First-principles data

Crystal	Space group	Case	Method	Remark	Result	measured
Cd$_{4}$HgZnTe$_{6}$	P3m1	+2% uniaxial strain along [0001]	DFT-HSE06	-	calculated band gap 1.0 eV	-
SbAl$_{4}$BAs$_{6}$	P3m1	-	PET-MAD-S 1.6 (machine-learned potential)	-	formation enthalpy -0.2 eV atom⁻¹	-
CrB-type YGe	-	-	RPA@r²SCAN	-	formation enthalpy -1.0 eV atom⁻¹	-
PtZn$_{7}$	Fm$\bar{3}$m	+1.5% biaxial strain in the (110) plane, other dimensions held	DFT-PBEsol	-	DOS within ~0.2 eV of E$_{F}$ 0.242 states/eV per atom; average in-plane normal stress (+ tensile, − compressive) 3.734 GPa	-
C$_{26}$H$_{26}$S$_{2}$	P$\bar{1}$	at 1 GPa	r²SCAN+D3(BJ)	doubtful: two programs disagree under rVV10	hole effective mass (harmonic mean over directions) 1.611 m_0	-
CaCoSb$_{2}$	P4/nmm	at 6 GPa	BEEF-vdW	-	DOS within ~0.2 eV of E$_{F}$ 0.535 states/eV per atom; spin polarization near E$_{F}$ 10.13 %; maximum site-projected spin moment 0.615 μB	-
D019 MoCo$_{3}$	P6$_{3}$/mmc	-	SevenNet-0 (machine-learned potential)	-	average volume per atom 12 Å³ per atom	volume 11.69 Å³/atom (diffraction)
Nb$_{5}$O$_{2}$	I4/mmm	-	HSE06+D3(BJ)	-	bulk modulus 246 GPa	-
alpha-O	-	+2% uniaxial strain along [010], other dimensions held	HISS	doubtful: a reported test of magnetic order or of stability may not show what is said of it	magnetic moment 1.0 μB/atom	-
Ca$_{2}$SnO$_{4}$	I4/mmm	at 16 GPa	vdW-DF3-opt2	-	VRH shear modulus G 84.34 GPa; polycrystalline Young's modulus (Hill) 221.3 GPa; second-order elastic constant C$_{11}$ 370.9 GPa; second-order elastic constant C$_{12}$ 81.26 GPa; second-order elastic constant C$_{13}$ 125.3 GPa	-
Li$_{2}$YbGdF$_{8}$	I$\bar{4}$	-	SevenNet-0 (machine-learned potential)	-	bulk modulus 73 GPa	-
YZn4Ga2	Cmmm	at 5 GPa	DFT-r2SCAN	-	calculated band gap 0.0 eV	-
Pt$_{7}$Al	Fm$\bar{3}$m	-	PET-OMAD-S (machine-learned potential)	without LO-TO splitting	highest Γ-point phonon frequency 207 cm⁻¹	-
MnI3	P63/mcm	spins up-up-down-down	r²SCAN+rVV10	-	magnetic moment 0.0 μB/atom	-
C$_{12}$H$_{4}$I$_{4}$Se$_{2}$S$_{4}$	P$\bar{1}$	-	DFT (LDA)	-	average volume per atom 16 Å³ per atom	-
NbIrSi	Imma	-	MACE-MPA-0 (machine-learned potential)	-	VRH shear modulus G 99.89 GPa; polycrystalline Young's modulus (Hill) 263.3 GPa; Poisson's ratio from the Hill-averaged bulk and shear moduli 0.318; longitudinal sound velocity v$_{l}$ (polycrystalline) 5.666 km s⁻¹; transverse wave speed c$_{T}$ in a polycrystalline solid 2.927 km s⁻¹; θ$_{D}$ from the mean sound velocity 396.8 K	-